We ran WC on tetragonal Zr2NbN3 (#139) (uniaxially strained by +1.5% along [001], zero transverse strain) and found that its density of states within about 0.2 eV of the Fermi energy is 0.406 states/eV per atom. We ran PET-OMat-S (machine-learned potential) on rhombohedral In3Al2NP4 (#160) and found that its bulk modulus is 74 GPa. When rhombohedral AgLiCl2 (#166) (under uniaxial strain of +1% in the [0001] direction) is calculated with MACE-MPA-0+D3(BJ) (machine-learned potential), the minimum optical phonon frequency ω_min at the Γ point (imaginary modes negative) is 69.53 cm^-1. When InGaAl2Sb4 (P-4m2) is calculated with PET-OMat-S (machine-learned potential), the second-order elastic constant C44 is 31.87 GPa. We ran SCAN on orthorhombic MnFe2Co2Ni7 (#47) and found that its calculated energy gap is 0.00 eV. We ran RPBE on cubic Li2PdIn (#216) and found that its calculated energy gap is 0.00 eV. When monoclinic NiFe (#12) is calculated with EAM (force field), the volume is 11.4 Å³ per atom. Experimentally, NiFe (P4/mmm) has a volume of 11.49 Å³/atom (diffraction). When hexagonal In2GaAlO6 (#187) ((0001) plane strained biaxially by -1%) is calculated with MACE-MPA-0 (machine-learned potential), the minimum optical phonon frequency ω_min at the Γ point (imaginary modes negative) is 85.80 cm^-1.